With r2SCAN meta-GGA, we obtain for BaRu2O6 (P-31m, No. 162) a theoretical density of 5.38 g/cc, a signed distance to the hull of all other phases (positive above) of -34 meV per atom and a cohesive energy of 5.19 eV atom⁻¹.

With r2SCAN meta-GGA, we obtain for the (21-31) Ni5Pt3 surface (R-3m, No. 166) an E_surf of 2.1 J/m².

With r2SCAN meta-GGA, we obtain for ScInI6 (Pnnm) an E_f of -1.0 eV atom⁻¹.

Calculations on RbV3O8 (P21/m) with r2SCAN+rVV10 yield a theoretical density of 3.80 g/cc, a signed distance to the hull of all other phases (positive above) of -14 meV per atom and a cohesive energy of 5.77 eV atom⁻¹.

With r2SCAN+rVV10, we obtain for AlSbO3 (P6322, No. 182) an atomic volume of 14 A^3/atom.

Calculations on AgPdF4 (C2/m) with r2SCAN meta-GGA yield an atomic volume of 15 A^3/atom.

Calculations on the (10-12) Mg2CdO3 surface (P-3m1, No. 164) with band alignment in G0W0 (on r2SCAN's bands) yield an E_vac − E_VBM (G0W0, lowest-energy surface) of 6.55 eV and an E_vac − E_CBM (G_0W_0) of 2.12 eV.

Calculations on Ba2Zn(BO3)2 (C2/m) with r2SCAN meta-GGA yield a theoretical density of 5.47 g/cc and a cohesive energy of 5.90 eV atom⁻¹.

With G0W0@r2SCAN, we obtain for ZnSbO3F (Cm, No. 8) a theoretical electronic energy gap Eg in the G0W0 approximation of 3.53 eV.

Calculations on HfTi2O6 (Pnma, No. 62) with HSE06, of the electrons alone, at long wavelengths yield a refraction index of 2.308 and a n_max − n_min of 0.041.

Calculations on GaTeCl (Pnma, No. 62) with r2SCAN+rVV10 yield an atomic volume of 30 A^3/atom. Measurements on GaTeCl (Pnnm) find a volume of 28.80 Å³/atom (diffraction).

With r2SCAN meta-GGA, we obtain for the (331) cubic Laves phase YRh2 surface a work function Φ of 3.5 eV.

With HSE06 hybrid DFT, we obtain for Li3YN2 (P-3m1) a theoretical minimum vertical gap between the valence and conduction bands of 3.05 eV and a theoretical band gap in the presence of spin-orbit coupling of 2.56 eV.

With r2SCAN meta-GGA, we obtain for the (010) Cu2ZnSiTeSe3 surface (Cm, No. 8) (remark: on (010), C next to Cu, H to Cu and Zn) a r2SCAN dissociative adsorption energy of CH4 (adjacent fragments) of 1.21 eV.

Calculations on Sc6Hf7Ti3AsTe31 (P3m1, No. 156) with r2SCAN meta-GGA yield an E_f of -1.0 eV atom⁻¹.

With r2SCAN meta-GGA, we obtain for Ba2CaHfH2O4 (P4/mbm, No. 127) a total magnetic moment per atom of 0.0 μB per atom.

With r2SCAN meta-GGA, we obtain for FeCoP (F-43m, No. 216) (elements: metals) an energy cost of the most favourable interchange of two atoms of different species of 0.93 eV.

Calculations on zirconium tungstate (C2, No. 5) with r2SCAN+rVV10 yield a bulk modulus of 86 GPa. In the lab, ZrW2O8 (cubic, P213) shows a bulk modulus of 72.5 GPa.

With r2SCAN meta-GGA, we obtain for Pt3Ag3Ga (P-6m2, No. 187) a shear modulus of 42 GPa and an elastic modulus of 116 GPa.

Calculations on the (110) CaCo2Pt2 surface (I4/mmm, No. 139) with r2SCAN meta-GGA yield a work function Φ of 4.0 eV.

With r2SCAN+rVV10, we obtain for the (210) surface of Pt21As8 (Fm-3m) (remark: perhaps lowered by a distortion) an E_surf of 0.7 J/m².

With r2SCAN meta-GGA, we obtain for Ca2Sc5O9 (C2/m, No. 12) a bulk modulus of 165 GPa.

With r2SCAN meta-GGA, we obtain for the (0001) AlB2-type magnesium diboride surface (P6/mmm, No. 191) an E_surf of 2.1 J/m².

With r2SCAN meta-GGA, we obtain for the (112) RbSn surface (I41/acd, No. 142) (remark: may be polar) an E_surf of 0.3 J/m².